DFT results

| crystal | symmetry | system | functional | remark | result | expt. |
|---|---|---|---|---|---|---|
| IrNi6Cu3Ag2 | Immm | - | PBEsol | - | crystallographic density D_x 10.96 g/cm³; average nearest-neighbor distance ⟨d_NN⟩ 2.506 Å; a 3.622 Å; lattice constant b 7.168 Å; lattice parameter c 11.10 Å; mean nearest-neighbour (NN) distance of copper for a coordination number of 12 2.549 Å | - |
| LiLa2FeO6 | R-3 | gold-for-iron substitution, 1 in every 4 substituted | PBEsol | not the ground state | ΔE_sub 4.62 eV | - |
| Rb2PdSSe | Imm2 | (100) surface, 7.4 Å film | PBEsol | - | electron affinity χ 2.37 eV | - |
| ZrCo6Si6 | P6/mmm | - | PBEsol | - | E_form -0.69 eV/atom | - |
| BaSrCaAg3O6 | Cm | - | LAK | doubtful: it includes the strain energy of another functional's geometry | mixing energy relative to BaSr2Ag3O6 and BaCa2Ag3O6 in the C2/m structure 0.337 meV per atom | - |
| CrIr3 | Pm-3m | vanadium-for-chromium substitution, 1 in every 8 substituted | HSE06 | doubtful: it includes the strain energy of another functional's geometry | ΔE_sub -1.35 eV | - |
| ordered ZnSe0.75Te0.25 | Pmm2 | antimony-for-tellurium substitution, 1 in every 4 substituted | HSE06+D3(BJ) | doubtful | cell spin magnetic moment 0.500 Bohr magnetons; largest on-site spin moment 0.174 Bohr magnetons | - |
| FeCo2Ga | Fm-3m | - | r2SCAN | - | net magnetic moment μ 1.29 μ_B/atom | saturation moment per atom = 1.292 μB |